crystal & symmetry & case & observed & method & remark & result \\
\hline
VTa₁₁N₁₂ & R32, #155 & - & - & DFT-LDA & - & density 14.89 g/cm³; energy above competing phases 15 meV/atom; states at Fermi level 0.04 per eV per atom \\
WZrHf₁₄O₃₂ (012̄) surface & P1, #1 & - & - & DFT (r2SCAN) & - & surface energy 1.54 J/m2 \\
BiHoRa₂O₆ & Fm3̄m, #225 & - & - & DFT (r2SCAN) & - & energy of formation -2.64 eV/atom \\
CdBiS₂Cl & Pnma, #62 & - & volume = 23.76 Å³/atom (293 K, diffraction) & DFT (r2SCAN) & - & volume 24.2 Å³/atom \\
Cu₃Lu₂CsSe₅ (130) surface & Cmcm, #63 & - & - & DFT (r2SCAN) & - & surface energy 0.33 J/m2 \\
HfZrAs & Pnma & - & - & DFT (r2SCAN) & - & energy of formation -0.98 eV/atom \\
fcc Ru (111) surface & - & - & Ru (hcp, P63/mmc): work function = 4.71 eV (298 K) & DFT (r2SCAN) & - & work function 4.94 eV \\
Sb₂AsS₂ & C2/m, #12 & - & volume = 24.04 Å³/atom (diffraction) & r2SCAN+rVV10 & - & volume 24.5 Å³/atom \\
ordered ZnSe₀.₂S₀.₈ & I4̄m2, #119 & - & - & DFT (r2SCAN) & - & energy of formation -0.95 eV/atom \\
Sn₈Ga₁₅PtO₃₂ (110) surface & P1, #1 & - & - & DFT (r2SCAN) & may be polar & surface energy 0.90 J/m2 \\
VRhAs & Pnma & - & - & DFT (r2SCAN) & - & energy of formation -0.62 eV/atom \\
BiLuO₄ & P2/c, #13 & - & - & DFT (r2SCAN) & - & volume 12.6 Å³/atom \\
La₂O₄ & C2/m, #12 & Na at the La position & - & the study of a defect (r2SCAN, against HSE06's band edges, with one trapped carrier's self-interaction removed) & - & defect's formation energy in mid-gap, under the growth that favours it -0.63 eV; defect's formation energy in mid-gap on its cheapest site, under the growth that favours it -0.63 eV \\
Ca2Pd2Sb & Fdd2 & (131) surface & - & DFT (r2SCAN) & - & surface energy 0.81 J/m2 \\
Tm₂CaGe₄O₁₂ & Cmme, #67 & - & - & hybrid DFT (HSE06) & - & volume 13.1 Å³/atom \\
GaCdSbTe & R3m, #160 & - & - & hybrid DFT (HSE06) & - & theoretical least direct gap 0.68 eV \\
Ni₈LaSrB₂ (101̄0) surface & P6/mmm, #191 & spin polarisation off & - & DFT (r2SCAN) & - & surface energy 1.74 J/m2 \\
brownmillerite Sr2In2O5 & Ima2 & - & - & r2SCANh & - & theoretical least direct gap 2.21 eV; theoretical band gap with spin-orbit coupling 2.21 eV; density 5.78 g/cm³; energy above competing phases 45 meV/atom \\
Cd₂Cs₂S₃ & C2/m, #12 & - & - & HSE06+D3 & - & theoretical band gap 2.55 eV \\
ZnBeSi₂As₄ & I4̄, #82 & - & - & r2SCAN+rVV10 & - & shear modulus 56 GPa; Young's modulus 136 GPa \\
AuBi₁₅Lu₁₆O₄₈ & P1, #1 & - & - & DFT (r2SCAN) & - & volume 15.2 Å³/atom \\
CoSbS & P2₁3, #198 & - & CoSbS (Pmn21): volume = 17.15 Å³/atom (diffraction) & r2SCANh & - & volume 16.5 Å³/atom \\
Hf2ZnB2 & P-6m2 & - & - & DFT (r2SCAN) & - & volume 13.8 Å³/atom \\
thiospinel Ir₂CuS₄ & Fd3̄m, #227 & - & volume = 17.05 Å³/atom (295 K, diffraction) & r2SCAN+rVV10 & - & volume 16.9 Å³/atom \\
ScGeTe₃ (001) surface & P2₁/m, #11 & - & - & r2SCAN+rVV10 & - & work function 5.49 eV \\
MoTa₅ (102) surface & P4/mmm, #123 & - & - & DFT (r2SCAN) & - & work function 4.44 eV \\
MgB₉N & R3̄m, #166 & Mn interstitial & - & r2SCAN, against HSE06's band edges & - & defect's donor level, below the conduction-band bottom 0.53 eV; defect's deepest level, from the nearer band edge 0.96 eV \\
IrBa₄O₆ & R3̄c, #167 & - & - & r2SCAN+rVV10 & - & shear modulus 40 GPa; Young's modulus 106 GPa \\
InLa₃Te₆ & P2₁2₁2, #18 & - & - & DFT (r2SCAN) & - & density 6.34 g/cm³; energy above competing phases 10 meV/atom; cohesive energy 4.30 eV/atom \\
La₂Ba₂Se₅ & Pnma, #62 & neutral La vacancy, at the La-rich extreme & - & DFT (r2SCAN) & - & defect formation energy 7.55 eV \\
NiFe₈ & I4/mmm, #139 & - & - & DFT (r2SCAN) & - & elongation of the equilibrium shape 1; flatness of the equilibrium shape 1.02; mean surface energy of the equilibrium shape 2.548 J/m²; formation energy of a 5 nm particle 0.185 eV per atom; sphericity of the equilibrium shape 0.97 \\
SrCaMgB₂O₆ & Cm, #8 & - & - & hybrid DFT (HSE06) & - & net moment 0.00 μB/atom \\